Simulation summary

ordered Hf$_{0.25}$Zr$_{0.75}$F$_2$ [R3m, #160] by rVV10 → theoretical band gap 1.0 eV
Ta2NbNi [P4/mmm] by vdW-DF3-opt1 (remark: without LO-TO splitting) → highest phonon wavenumber at q = 0 (without LO–TO splitting) 233 cm-1
SnPb$_4$Se$_4$Te [R3m, #160] by HSE06 → theoretical band gap 0.6 eV; vs experiment: SnPb4Se4Te (alloy, Fm-3m): band gap 0.14 eV (300 K, handbook value)
Pt$_4$ZnGa$_3$Ge$_4$ [P$\bar{4}$3m, #215] by MACE-MPA-0 (machine-learned potential) → bulk modulus K 98 GPa